First-principles data

the (11-20) rhombohedral PbSnO3 surface (space group #167) (8.7 Å film) was studied in HSE, where its computed E_gap equals 2.63 eV. In the lab, bulk PbSnO3 (Fd-3m) shows a band gap of 2.8 eV (powder, UV-vis diffuse reflectance).
Within PBEsol+SOC, KNiCl3 (space group C2/m) is found to have a magnetic moment of 0.40 μB per atom.
Within optB88-vdW, the (001) NP-LaPdSn surface (15.8 Å film) is found to have a density of states within about 0.2 eV of the Fermi energy of 0.714 states/eV per atom.
RuRh2Co2 (space group P3m1) was studied in r²SCAN, where its a-axis length equals 2.651 angstrom and its length of lattice vector c equals 20.86 angstrom.
The point defect Te_Se in orthorhombic ordered Hg0.5Zn0.5S0.5Se0.5 (space group #17) (12.5% Te) was studied in GGA-PBEsol, where its computed energy gap between occupied and unoccupied states equals 0.102 eV.
Cu4MnNiGe2S8 (space group Amm2) was studied in optPBE-vdW, where its computed E_gap equals 0.00 eV.
The point defect Vac_Co^0 in tetragonal TaCo2Al5 (space group #139) (40-atom cell, from the pure elements) was studied in LDA (remark: doubtful: it includes the strain energy of another functional's geometry), where its formation energy equals 1.47 eV.
Within HSE, orthorhombic Sc6Ru3Ir2 (space group #71) is found to have an atomic volume of 17.6 Å^3/atom.
Within HSE, Y substituting for Cr in C40 CrSi2 (space group P6222) (1 in 9) (remark: doubtful) is found to have a computed energy gap between occupied and unoccupied states of 0.000 eV, a total magnetic moment per cell of 0.500 μB and a highest spin magnetic moment among all atomic sites of 1.297 μB.
the (110) tetragonal Ti2WNi surface (space group #123) (4.4 Å film) was studied in GGA-PBEsol, where its computed E_gap equals 0.00 eV.
the (100) orthorhombic IrGe surface (space group #62) (13.9 Å film) was studied in LDA, where its density of states within about 0.2 eV of the Fermi energy equals 0.553 states/eV per atom.
Within r2SCAN+D3(BJ), the point defect H_i^0 in tetragonal BeZnTe2 (space group #115) (32-atom cell, from the pure elements) is found to have a formation energy of 1.83 eV.
Within PET-MAD-S 1.6 (machine-learned potential), the point defect Pt_B^0 in triclinic Sr2CaPt6PdB2 (space group #2) (36-atom cell, from the pure elements) is found to have a formation energy of 3.64 eV.
Within r²SCAN, the point defect Pd_Cu in hexagonal Nb2CuAl3 (space group #194) (8.33% Pd) is found to have a density of states within about 0.4 eV of the Fermi energy of 0.322 states/eV per atom.
orthorhombic AgC4N3 (space group #46) was studied in r2SCANh, where its computed max. energy gap near E_F equals 4.447 eV and its computed energy gap between occupied and unoccupied states equals 4.447 eV.
Within r²SCAN, S substituting for O in CaBiO2I (space group Cmcm) (1 in 12) is found to have a substitution energy of 3.12 eV.
Within HISS, CdZn4S2Te3 (space group Cm) is found to have a computed direct gap E_g,dir of 2.220 eV.
Within GGA-PBEsol, the (100) monoclinic Ca3HfZr2N6 surface (space group #12) (7.0 Å film) is found to have an ionization potential of 3.25 eV.
Within MS1, the (100) orthorhombic FrPbBi surface (space group #44) (10.3 Å film) (remark: doubtful: it includes the strain energy of another functional's geometry) is found to have a specific surface energy of 0.14 J/m^2.
the (010) orthorhombic Hf2CrN3 surface (space group #71) (8.9 Å film) was studied in r²SCAN, where its mean NN distance equals 2.143 angstrom, its film thickness t from the outermost nuclear positions equals 6.909 angstrom and its minimum interatomic distance equals 2.072 angstrom.
A (100)-oriented film of La3Pd (about 7 Å thick, with Y for the outermost La) was studied in HSE, where its density of states within about 0.2 eV of the Fermi energy equals 0.908 states/eV per atom.
LaY2BiTe2 (space group C2/m) was studied in GGA-PBEsol, where its polycrystalline shear wave velocity equals 2.006 km/s and its Debye temperature (elastic) equals 213.7 K.
Nb substituting for Hf in Hf4Co7Ge6 (space group Im-3m) (1 in 8) was studied in GGA-PBEsol, where its density of states within about 0.4 eV of the Fermi energy equals 0.564 states/eV per atom, its spin polarisation in the vicinity of the Fermi level equals 4.15 %, its total magnetic moment per cell equals 1.145 μB and its highest spin magnetic moment among all atomic sites equals 0.171 μB.
Sr4CaCdAl14 (space group I-42m) was studied in OFR2, where its density of states within about 0.4 eV of the Fermi energy equals 0.335 states/eV per atom.
cubic ZrAu2Ga (space group #225) was studied in r²SCAN, where its a-axis length equals 6.620 angstrom, its D_calc equals 12.71 g cm⁻³, its mean NN distance equals 2.866 angstrom and its minimum interatomic distance equals 2.866 angstrom.
Within GGA-PBEsol, the point defect H_i^0 in tetragonal Mg2ScPd3 (space group #123) (24-atom cell, from the pure elements) is found to have a formation energy of -0.26 eV.
orthorhombic BaMgLaBiO5 (space group #44) was studied in optPBE-vdW, where its hole conductivity effective mass (directional harmonic mean) equals 1.720 m_0.
A neutral Si vacancy in SrCaSiO4 (space group P21/m) (28-atom cell, from the pure elements) was studied in AM05 (remark: doubtful: it includes the strain energy of another functional's geometry), where its formation energy equals 11.03 eV.
The point defect N_O in tetragonal BaCuO2 (space group #123) (1 in 16) was studied in HSE (remark: doubtful), where its density of states within about 0.4 eV of the Fermi energy equals 0.214 states/eV per atom.
Within HSE, the point defect Se_S^0 (site 5 of 6) in rhombohedral ordered Hg0.25Zn0.75S0.75Se0.25 (space group #160) (48-atom cell) is found to have a computed max. energy gap near E_F of 1.396 eV and a computed energy gap between occupied and unoccupied states of 1.396 eV.
Within HISS, monoclinic Sc2CrF8 (space group #12) is found to have a computed E_gap of 5.32 eV.
triclinic CuTa2O6 (space group #2) was studied in WC (remark: doubtful: it includes the strain energy of another functional's geometry), where its formation energy equals -2.32 eV per atom.